{"compound": "Li2H4O2BrI", "space_group": "Pmm2", "system": "uniaxial [001] strain of -0.5%", "method": "r2SCAN", "wavenumber of the lowest-lying optical phonon at the Brillouin zone centre (negative if imaginary) [cm⁻¹]": 34.28, "mean electronic dielectric constant ε∞": 2.984, "static refractive index n(0) averaged over directions": 1.727}
{"compound": "ZrCo2Sc", "space_group": "Fm-3m", "method": "HSE03", "average volume per atom [Å³/atom]": 16.6}
{"compound": "Ru2BaSb2", "space_group": "I4/mmm", "method": "r2SCAN", "density of electronic states g(E) within roughly 0.2 eV on either side of the Fermi level [states/eV per atom]": 0.334, "unscreened plasma energy averaged over polarisation directions [eV]": 3.038, "ħω_p,ab [eV]": 2.865, "ħω_p,c [eV]": 3.357, "bulk resistivity × MFP, directional mean [10⁻¹⁶ Ω m²]": 28.90, "basal-plane ρλ [10⁻¹⁶ Ω m²]": 30.75}
{"compound": "NaBiSe2", "space_group": "R-3m", "method": "HSE06", "remark": "without LO-TO splitting", "highest-frequency Γ mode without LO–TO splitting [cm⁻¹]": 171}
{"compound": "NaBiHf2O6", "space_group": "R3", "system": "+3% uniaxial strain along [11-20], other dimensions held", "method": "r2SCAN", "longitudinal stress in uniaxial tension (+) or compression (−) [GPa]": 6.540}
{"compound": "LaYSi2", "space_group": "Amm2", "method": "HSE06", "formation energy per atom [eV atom⁻¹]": -0.85}
{"compound": "ordered CdS0.8Se0.2", "space_group": "Imm2", "method": "PBEsol", "average volume per atom [Å³/atom]": 25.3}
{"compound": "BiCuSrF", "space_group": "P4/nmm", "method": "PET-MAD-S 1.6 (machine-learned potential)", "formation energy per atom [eV atom⁻¹]": -1.76}
{"compound": "InBa2O3Cl", "space_group": "P4/nmm", "method": "evGW0@r2SCAN", "theoretical direct band gap [eV]": 4.384}
{"compound": "ZnCd5Te3SSe2", "space_group": "Cm", "method": "r2SCAN", "harmonic mean of the directional hole effective masses [m_0]": 0.283, "enthalpy of mixing ΔH_mix from the Cm end members Cd5ZnS4Se2 and Cd5ZnTe4Se2 [meV/atom]": 9.583}
{"compound": "SiP", "space_group": "R3m", "system": "at 2 GPa", "measured": "SiP (Cmc21) at ambient pressure: band gap 1.71 eV", "method": "HSE06+D3(BJ)", "theoretical direct band gap [eV]": 2.602}
{"compound": "AlN", "space_group": "R3m", "system": "-1.6% uniaxial strain along [0001]", "measured": "AlN (F-43m): smallest direct gap 5.93 eV (film, spectroscopic ellipsometry)", "method": "HSE06", "theoretical direct band gap [eV]": 5.597}
{"compound": "Al3NPAs", "space_group": "Imm2", "system": "at 2.5 GPa", "method": "PBEsol", "wavenumber of the lowest-lying optical phonon at the Brillouin zone centre (negative if imaginary) [cm⁻¹]": 91.34, "average lattice thermal conductivity at room temperature [W/m·K]": 20.27, "average κL at room temperature (isotopically pure) [W/m·K]": 20.27}
{"compound": "LuGaF6", "space_group": "R-3", "method": "HSE06", "average volume per atom [Å³/atom]": 16.1}
{"compound": "Cu2Sb-type AlMnGe", "system": "+2% (110) biaxial strain", "measured": "unstrained AlMnGe (Cu2Sb type, P4/nmm): ordered moment 1.7 μB (for Mn, M(I) site)", "method": "PBEsol", "density of electronic states g(E) within roughly 0.2 eV on either side of the Fermi level [states/eV per atom]": 0.578, "degree of spin polarisation around EF [%]": -29.37, "largest local spin magnetic moment μ_spin [μB]": 1.940, "strain-induced change in total energy [meV/atom]": 10.19, "⟨σ∥⟩ (tension positive) [GPa]": 5.414}
{"compound": "ZnMgCdSSe2", "space_group": "Cc", "system": "uniaxial [010] strain of -1.5%", "method": "r2SCAN", "remark": "without LO-TO splitting", "highest-frequency Γ mode without LO–TO splitting [cm⁻¹]": 345}
{"compound": "Ge2NiF6", "space_group": "P-3", "method": "r2SCAN+rVV10", "remark": "without LO-TO splitting", "highest-frequency Γ mode without LO–TO splitting [cm⁻¹]": 481}
{"compound": "CoNiO2", "space_group": "R-3m", "system": "+3.6% biaxial strain parallel to (0001), zero out-of-plane strain", "method": "MACE-MPA-0 (machine-learned potential)", "wavenumber of the lowest-lying optical phonon at the Brillouin zone centre (negative if imaginary) [cm⁻¹]": 129.4}
{"compound": "Li3PTeSe3", "space_group": "Cm", "method": "PBEsol", "wavenumber of the lowest-lying optical phonon at the Brillouin zone centre (negative if imaginary) [cm⁻¹]": 35.91, "mean electronic dielectric constant ε∞": 6.276, "static refractive index n(0) averaged over directions": 2.505}
{"compound": "PbHf3O8", "space_group": "Immm", "system": "-3% (001) biaxial strain", "method": "PBEsol", "average volume per atom [Å³/atom]": 12.3}
{"compound": "NiV", "space_group": "Cmmm", "system": "at the lattice parameters of VRh", "method": "r2SCAN", "remark": "without LO-TO splitting", "highest-frequency Γ mode without LO–TO splitting [cm⁻¹]": 247}
{"compound": "Al4NP2As", "space_group": "P-4m2", "method": "PBEsol", "remark": "without LO-TO splitting", "highest-frequency Γ mode without LO–TO splitting [cm⁻¹]": 503}
{"compound": "Y2SeSTe", "space_group": "Imm2", "method": "HSE06", "highest zone-center phonon frequency of the computed cell [cm⁻¹]": 260.8, "enthalpy of mixing ΔH_mix from the Immm end members Y2Se2Te and Y2S2Te [meV/atom]": 12.20}
{"compound": "Ra2AuInO4", "space_group": "P4/mmm", "system": "+0.75% biaxial strain in the (110) plane", "method": "r2SCAN", "remark": "without LO-TO splitting", "highest-frequency Γ mode without LO–TO splitting [cm⁻¹]": 618}